DFT results

Sr2Cu2InSi (P4mm); PET-OMat-S (machine-learned potential); lowest optical phonon at the zone centre (negative if imaginary): 24.49 cm⁻¹
antiperovskite Ca3AuN; PBEsol; volume: 22 Å³/atom [experiment: volume 22.42 Å³/atom (diffraction)]
trigonal ordered AlP0.5As0.5 (P3m1), +1.5% uniaxial strain along [0001]; PBEsol; volume: 22 Å³/atom
tetragonal LiHg2BSe4 (I-4), +3% biaxial strain in the (001) plane; SG4; theoretical band gap: 0.5 eV
trigonal ZnLaNi2As2 (P-3m1), on the lattice of MgLaNi2As2; LDA (VWN); theoretical band gap: 0.0 eV
half-Heusler NbRhSn, +1.5% uniaxial strain along [111], other dimensions held; r2SCAN; theoretical band gap: 0.9 eV
L12 AuNi3; SCAN; magnetic moment: 0.6 μB/atom [experiment: Ni0.75Au0.25 (alloy, Fm-3m): saturation moment per atom 0.32 μB (quenched solid solution, from saturation magnetisation extrapolated to 0 K)]
orthorhombic Ba2MgS3 (Immm); r2SCAN; formation energy: -2.0 eV/atom